First-principles data

DFT (PBE) gives the aluminum nitride AlN (+0.5% equibiaxial strain in (10$\bar{1}$0)) a lattice parameter c of 5.042 Å, a density of 3.179 g/cm³, an average nearest-neighbor distance of 1.904 Å, a minimum distance from Al to its nearest neighbors of 1.904 Å, a distance from aluminum to the furthest atom in its first coordination sphere of 1.920 Å and a strain along the (10$\bar{1}$0) plane normal of -0.297 %. Measurements on unstrained AlN (2H, P63mc) find a density of 3.26 g/cm³. Measurements on unstrained AlN (hcp, P63mc) find a = 3.11, c = 4.975 Å. DFT (r2SCAN) predicts that TiAlO3 (space group R3c) (remark: doubtful) has a lattice parameter c of 13.32 Å. DFT (PBEsol) gives Fe2BiTiO6 (space group R3, no. 146) (biaxially strained by -3% in the (11-20) plane) a lattice parameter c of 13.63 Å, a density of 7.055 g/cm³, an average nearest-neighbor distance of 1.973 Å, a minimum distance from Ti to its nearest neighbors of 1.926 Å, a distance from titanium to the furthest atom in its first coordination sphere of 2.056 Å and a strain along the (11$\bar{2}$0) plane normal of 3.143 %. DFT (r2SCAN) predicts that the lanthanum yttrium copper antimonide LaYCu$_{2}$Sb$_{4}$ (space group P4mm) (under uniaxial strain of -1.2% in the [100] direction) has a lattice parameter c of 10.38 Å, a density of 7.309 g/cm³, an average nearest-neighbor distance of 2.887 Å, a minimum distance from Y to its nearest neighbors of 3.186 Å, a distance from yttrium to the furthest atom in its first coordination sphere of 3.333 Å and an avg. transverse strain ε$_{T}$ of 0.417 %. PBE+D3(BJ) gives P (space group Cmce) (external pressure of 2 GPa) (remark: doubtful) a lattice parameter c of 3.942 Å. In experiments on P (A17 orthorhombic, Cmce), a = 3.314, b = 10.48, c = 4.375 Å (300 K, high-pressure powder XRD, on the paper's own axes). DFT (r2SCAN) gives the strontium hafnium titanium oxide Sr$_{3}$HfTi$_{2}$O$_{9}$ (space group P4/mmm) (+1% equibiaxial strain in (100)) a lattice parameter c of 12.01 Å, a density of 5.874 g/cm³, an average nearest-neighbor distance of 2.136 Å, a minimum distance from Hf to its nearest neighbors of 1.987 Å, a distance from hafnium to the furthest atom in its first coordination sphere of 2.103 Å and a strain along the (100) plane normal of -0.516 %. DFT (PBEsol) predicts that the nickel thallium sulfide Ni$_{3}$Tl$_{2}$S$_{2}$ (space group R$\bar{3}$m) (-3% equibiaxial strain in (10$\bar{1}$0)) has a lattice parameter c of 13.29 Å, a density of 9.535 g/cm³, an average nearest-neighbor distance of 2.289 Å, a minimum distance from Tl to its nearest neighbors of 2.628 Å, a distance from thallium to the furthest atom in its first coordination sphere of 2.760 Å and a strain along the (10$\bar{1}$0) plane normal of 3.418 %. DFT (PBE) gives Pb5STe4 (space group I4/mmm) (+3% uniaxial strain along [100]) a lattice parameter c of 32.20 Å, a density of 7.666 g/cm³, an average nearest-neighbor distance of 3.150 Å, a minimum distance from S to its nearest neighbors of 2.973 Å, a distance from sulfur to the furthest atom in its first coordination sphere of 3.260 Å and an avg. transverse strain ε$_{T}$ of -0.882 %. DFT (PBE) gives YSi$_{2}$TaO$_{8}$ (space group I$\bar{4}$m2) (under uniaxial strain of +2% in the [100] direction) a lattice parameter c of 5.957 Å, a density of 5.488 g/cm³, an average nearest-neighbor distance of 1.734 Å, a minimum distance from Ta to its nearest neighbors of 2.111 Å, a distance from tantalum to the furthest atom in its first coordination sphere of 2.180 Å and an avg. transverse strain ε$_{T}$ of -0.294 %. DFT (PBE) gives the iron cobalt aluminum arsenide FeCoAl$_{2}$As$_{2}$ (space group R$\bar{3}$m) (+2% equibiaxial strain in (11$\bar{2}$0)) a lattice parameter c of 21.53 Å, a density of 5.752 g/cm³, an average nearest-neighbor distance of 2.435 Å, a minimum distance from Co to its nearest neighbors of 2.414 Å, a distance from cobalt to the furthest atom in its first coordination sphere of 2.438 Å and a strain along the (11$\bar{2}$0) plane normal of -2.054 %. rev-vdW-DF2 gives SbB$_{2}$N$_{3}$ (space group R$\bar{3}$c) (remark: doubtful) a lattice parameter c of 18.04 Å. DFT (r2SCAN) gives epsilon-Fe2N-type W$_{2}$C (-1.2% equibiaxial strain in (10$\bar{1}$0)) a lattice parameter c of 4.692 Å, a density of 17.01 g/cm³, an average nearest-neighbor distance of 2.091 Å, a minimum distance from C to its nearest neighbors of 2.080 Å, a distance from carbon to the furthest atom in its first coordination sphere of 2.118 Å and a strain along the (10$\bar{1}$0) plane normal of 1.089 %. When unstrained W2C (P-31m) is measured, a = 5.19, c = 4.724 Å (neutron powder diffraction). When unstrained W2C (hexagonal) is measured, the density is 17.34 g/cm³ (theoretical density). PBE+D3(BJ) predicts that the platinum telluride PtTe (space group R$\bar{3}$m) (under uniaxial strain of +1% in the [1$\bar{1}$00] direction) has a lattice parameter c of 19.56 Å, a density of 11.98 g/cm³, an average nearest-neighbor distance of 2.607 Å, a minimum distance from Te to its nearest neighbors of 2.607 Å, a distance from tellurium to the furthest atom in its first coordination sphere of 2.608 Å and an avg. transverse strain ε$_{T}$ of -0.402 %. In the lab, unstrained PtTe (ZrCl type, R-3m) shows a = 3.963, c = 19.983 Å (monoclinic structure described in idealised rhombohedral symmetry, hexagonal axes). DFT (PBEsol) gives the aluminum boride AlB$_{2}$ (space group P6/mmm) (+1.5% equibiaxial strain in (10$\bar{1}$0)) a lattice parameter c of 3.305 Å, a density of 3.095 g/cm³, an average nearest-neighbor distance of 1.950 Å, a minimum distance from B to its nearest neighbors of 1.731 Å, a distance from boron to the furthest atom in its first coordination sphere of 1.749 Å and a strain along the (10$\bar{1}$0) plane normal of -0.351 %. Experiment gives unstrained AlB2 (hexagonal, P6/mmm) a = 3.005, c = 3.25 Å and a density of 3.17 g/cm³ (X-ray). DFT (PBEsol) gives CaFeO2 (space group P4/mmm) a lattice parameter c of 3.155 Å, a density of 4.693 g/cm³ and an average nearest-neighbor distance of 2.037 Å. As measured, CaFeO2 (P4/mmm) has a = 3.891, c = 3.354 Å (diffraction). DFT (PBE) gives the zirconium aluminum carbide Zr$_{2}$Al$_{3}$C$_{4}$ (space group P6$_{3}$/mmc) (under uniaxial strain of +1% in the [11$\bar{2}$0] direction) a lattice parameter c of 22.25 Å, a density of 4.727 g/cm³, an average nearest-neighbor distance of 2.116 Å, a minimum distance from Al to its nearest neighbors of 1.944 Å, a distance from aluminum to the furthest atom in its first coordination sphere of 2.067 Å and an avg. transverse strain ε$_{T}$ of -0.216 %. In the lab, Zr2Al3C4 (P63/mmc) shows c = 22.2 Å (film, X-ray diffraction). In the lab, unstrained Zr2Al3C4 (P63mc) shows a density of 4.73 g/cm³ (ceramic).